Simulation summary

According to PBEsol, ScHfP [P4/nmm] has an average volume per atom of 18.2 Å³ per atom.
At the PBEsol level, Fe3CoPtNi7 [Pmmm] (under biaxial strain of -1% in the (001) plane) shows an average volume per atom of 11.0 Å³ per atom.
According to mBEEF, Rb4RuO4 [C2/m] (remark: doubtful: it includes the strain energy of another functional's geometry) has an E_f of -1.38 eV per atom.
At the LAK level, ordered W0.75Mo0.25O3 [I4mm] (ε_[100] = +2.4%, uniaxial) shows an average volume per atom of 14.5 Å³ per atom.
At the PBEsol+SOC level, Co3Zn2B2 [Cmmm] shows a theoretical energy gap of 0.00 eV.
At the PBEsol level, Rh4Co5 [I4/mmm] shows a magnetic moment per atom of 1.01 μB per atom.
At the r2SCAN level, LiTlO [Pmmn] (remark: doubtful: it includes the strain energy of another functional's geometry) shows an E_f of -1.31 eV per atom.
According to r2SCAN, ordered In0.5Ga0.5P [P3m1] (under biaxial strain of +1.5% in the (0001) plane) has a lattice constant a of 4.061 Å, a c-axis lattice parameter of 6.580 Å, a ρ of 4.357 g/cc, a mean distance to the closest neighbouring atom of 2.427 Å, a shortest In–X distance (X in the first shell) of 2.520 Å and a distance from indium to the furthest atom in its first coordination sphere of 2.562 Å.
According to optB88-vdW, LaAuO3 [Ama2] has a mh* (harmonic average over directions) of 1.753 mₑ.
At the rVV10 level, C7H6N4O [P-1] (remark: doubtful: the cell isn't fully relaxed) shows a theoretical energy gap of 1.95 eV.
At the GLLB-SC level, Tl2GeSe3 [P-1] (-0.75% biaxial strain in the (001) plane) shows a theoretical energy gap of 2.02 eV. In experiments on unstrained Tl2GeSe3 (triclinic, P-1), the band gap is 1.7 eV.
At the PBEsol level, Rb2SnSe2O8 [R-3m] shows a lowest ω_opt(Γ) (< 0 if imaginary) of -30.36 cm-1, a mean electronic dielectric constant ε∞ of 3.492, a n∞ (orientational average) of 1.869 and a Δn (ne − no) of -0.145.
According to rev-vdW-DF2, Ga2B2N3P [R3m] (at the lattice parameters of In2B2N3P) has a density of states within about 0.2 eV of the Fermi energy of 0.146 states/eV per atom.
At the PBEsol level, barium hexafluorostannate [Fm-3m] (under biaxial strain of -0.8% in the (111) plane) shows an average electron effective mass of 0.73 mₑ.
At the PET-OMat-S (machine-learned potential) level, PrNiSi [P4/nmm] (remark: without LO-TO splitting) shows a highest-frequency Γ mode without LO–TO splitting of 313 cm-1.
At the HSE06 level, α-PbO2-type stannic oxide [Pbcn] (ε_[001] = +2.4%, uniaxial) shows a theoretical energy gap of 3.01 eV. When SnO2 (Pbcn) is measured, the band gap is 3.74 eV (film, optical transmission).